Crystal & Space group & Case & Method & Remark & net magnetization [μB/atom] & expt. \\
\hline
Nb2Co2NiPtSi4 & C222 & - & PBE & - & 0.0 & - \\
LaMnFeGe$_{2}$ & I$\bar{4}$m2, #119 & (100) surface plane, film 4.1 angstroms in thickness & PBE & - & 1.0 & - \\
BaMnAu2 & P4/mmm & (110) surface, 9.7 Å film & PBEsol & - & 1.1 & - \\
Fe3Ge2 & P-6m2 & - & PBEsol & - & 1.1 & Fe1.5Ge (alloy, Ni2In type, P63/mmc): saturation moment per atom = 0.84 μB \\
SrCoO$_{2}$ & P3$_{1}$21, #152 & - & r2SCAN & - & 0.8 & - \\
VPt$_{3}$ & Pm$\bar{3}$m, #221 & (111) surface plane, film 4.5 angstroms in thickness & BLYP & - & 0.1 & - \\
Mn$_{2}$ZnAl & P4/mmm, #123 & (110) surface plane, film 5.8 angstroms in thickness & PBEsol & - & 1.4 & - \\
CoRh & P4/mmm, #123 & (110) surface plane, film 3.8 angstroms in thickness & LDA & - & 1.0 & - \\
VNbO4 & I-4m2 & - & PBEsol & - & 0.3 & - \\
Fe2PtNi & Pmmm & (110) surface, 4.3 Å film & WC & - & 1.8 & - \\
Hf$_{2}$ZrTiCl$_{12}$ & P$\bar{3}$1m, #162 & - & HSE06 & doubtful: the k-mesh, or the interpolation on it, may be too coarse & 0.1 & - \\
manganosite (manganese monoxide) & - & (001) surface plane, film 4.3 angstroms in thickness & PBEsol & not the ground state & 2.4 & - \\
CoSi2 & - & (111) film, about 9 Å thick, with Fe for the outermost Si & optB88-vdW & - & 0.7 & - \\
CdMnCl$_{4}$ & C2/m, #12 & - & HSE06 & - & 0.8 & - \\
LiFeAs (lithium iron arsenide) & P4/nmm, #129 & (100) surface plane, film 5.7 angstroms in thickness & PBE & - & 0.5 & - \\
CrMnTe2 & R3m & (11-20) surface, 8.9 Å film & PBEsol & - & 2.1 & - \\
NbMn$_{2}$Al & Fm$\bar{3}$m, #225 & (110) surface plane, film 8.5 angstroms in thickness & PBE & - & 0.8 & - \\
CoPt$_{2}$Ni$_{2}$ & Imm2, #44 & (010) surface plane, film 5.4 angstroms in thickness & r2SCAN & - & 0.9 & - \\
L10 CoPt & - & - & WC & - & 1.1 & net moment = 1.2 μB/atom \\
vanadium dioxide(R) & - & (100) surface plane, film 6.8 angstroms in thickness & PBEsol & - & 0.3 & - \\
NbMn & Cmmm & (010) surface, 11.1 Å film & LDA & - & 0.3 & - \\
Ag2Cr3Se4S2Te & P3 & - & WC & - & 0.2 & - \\
FeCoPtPdNi$_{8}$ & Pm, #6 & - & revPBE & - & 0.9 & - \\
tetragonal diiron arsenide & P4/nmm, #129 & (100) surface plane, film 9.2 angstroms in thickness & PBEsol & - & 1.4 & - \\
CoGe (cobalt monogermanide) & Pm$\bar{3}$m, #221 & (110) surface plane, film 10.2 angstroms in thickness & PBEsol & - & 0.3 & - \\
Mn$_{2}$PtNi & Cmmm, #65 & - & revPBE & - & 2.1 & - \\
bcc iron & - & (001) surface plane, film 7.1 angstroms in thickness & PBEsol & - & 2.7 & - \\
MnAu$_{4}$ & I4/m, #87 & - & PBEsol & - & 0.8 & saturation moment per atom = 0.83 μB (macroscopic magnetization) \\
Mn2NiAu & P4/mmm & (110) surface, 8.3 Å film & PBE & - & 2.1 & - \\
alpha-cobalt & P6$_{3}$/mmc, #194 & - & PBEsol & - & 1.5 & saturation moment per atom = 1.7 μB (bulk) \\
TaV$_{3}$Zr$_{4}$C$_{4}$N$_{4}$ & P3m1, #156 & - & r2SCAN & - & 0.3 & - \\
K$_{2}$ReI$_{3}$Cl$_{3}$ & Fmm2, #42 & - & AM05 & - & 0.3 & - \\